Cd2Mg5O7 (space group R3m) | DFT-PBEsol | lowest optical phonon frequency at Γ (imaginary shown as negative): 33.07 1/cm
tetragonal MgSiSb₂ (space group #122) | hybrid DFT (HSE06) | calculated band-gap energy: 1.49 eV
orthorhombic SO₂ (space group #19), at p = 4 GPa | HSE06+D3(BJ) (remark: without LO-TO splitting) | highest-frequency Γ mode without LO–TO splitting: 1381 1/cm [experiment: SO2 (Aea2) at ambient pressure: highest zone-centre phonon = 1322 cm⁻¹ (infrared absorption)]
cubic MnPt₂Ga (space group #225) | DFT-PBEsol | mean atomic volume: 14.4 A^3/atom
tetragonal CaLa₂InS (space group #123) | r2SCAN+D3(BJ)-ATM | electronic DOS in a window of about ±0.4 eV centered on the Fermi energy: 0.581 states/eV per atom
trigonal PtPdNi₂Si₂ (space group #156) | PET-OMat-S (machine-learned potential) | G_Hill: 44.80 GPa | isotropic Young's modulus in the Voigt–Reuss–Hill (VRH) scheme: 121.4 GPa | C11: 263.4 GPa | C12: 160.1 GPa | C13: 121.3 GPa | C33: 118.1 GPa
trigonal Nb₂CuCS₂ (space group #156), (112̄0) in-plane biaxial strain of -1.5% | DFT (r2SCAN) | mean atomic volume: 14.4 A^3/atom
monoclinic Cu₂In₂S₃Te (space group #5), [100]–[010] shear strain: +2.4% | DFT-PBEsol | lowest optical phonon frequency at Γ (imaginary shown as negative): 63.76 1/cm
Al4Te4BrClI2 (space group P1) | DFT (LDA) | electron effective mass m*: 0.35 m_e
Sc2TaPt3 (space group Immm) | DFT-PBEsol | Debye temperature from elastic constants: 259.3 K
trigonal GaAl₂P₂As (space group #156), +1% uniaxial deformation along [112̄0] | hybrid DFT (HSE06) | calculated band-gap energy: 2.05 eV
rhombohedral ZnAl₄As₄S (space group #160) | hybrid DFT (HSE06) | calculated smallest direct gap: 2.312 eV
TiP-type ZrAs | HSE12 | electronic DOS in a window of about ±0.2 eV centered on the Fermi energy: 0.231 states/eV per atom
HfTiSi2S8 (space group I-4m2) | PBE0 | calculated band-gap energy: 2.53 eV
tetragonal LiLa₂AuO₂Te₂ (space group #115), +1.5% biaxial (001) strain at constant perpendicular cell length | DFT-PBEsol (remark: doubtful) | static dielectric constant ε0: 23.2
trigonal SrHfV₂O₈ (space group #164) | hybrid DFT (HSE06) | mean atomic volume: 15.6 A^3/atom
monoclinic Cu₂ZnIn₂Se₅ (space group #8) | r2SCAN+D3(BJ)-ATM | ΔHf: -0.59 eV/atom
orthorhombic Cd₂Mg₂S₃Se (space group #38) | PET-MAD-S 1.6 (machine-learned potential) (remark: without LO-TO splitting) | highest-frequency Γ mode without LO–TO splitting: 338 1/cm
cubic K₂LiSb (space group #216) | MACE-MPA-0+D3(BJ) (machine-learned potential) (remark: doubtful: the cell is unstable against strain in DFT) | longitudinal wave velocity of the polycrystalline aggregate: 3.449 km s⁻¹ | transverse wave speed cT in a polycrystalline solid: 1.687 km s⁻¹ | Debye temperature from elastic constants: 186.7 K
monoclinic RbKLaYO₄ (space group #10) | DFT (r2SCAN) | ΔHf: -2.90 eV/atom
monoclinic HgSn₃S₂Te₂ (space group #8) | PET-OMat-S (machine-learned potential) | ΔHf: -0.22 eV/atom
triclinic RbLi₂InBr₅Cl (space group #1), at p = 4 GPa | DD-r2SCANH | calculated smallest direct gap: 5.899 eV
cubic antiperovskite Sr3GeO (space group Pm-3m) | hybrid DFT (HSE06) | lowest optical phonon frequency at Γ (imaginary shown as negative): 73.76 1/cm
NaIn2I3 (space group Immm), -1.5% biaxial strain in the (010) plane | hybrid DFT (HSE06) | calculated smallest direct gap: 2.435 eV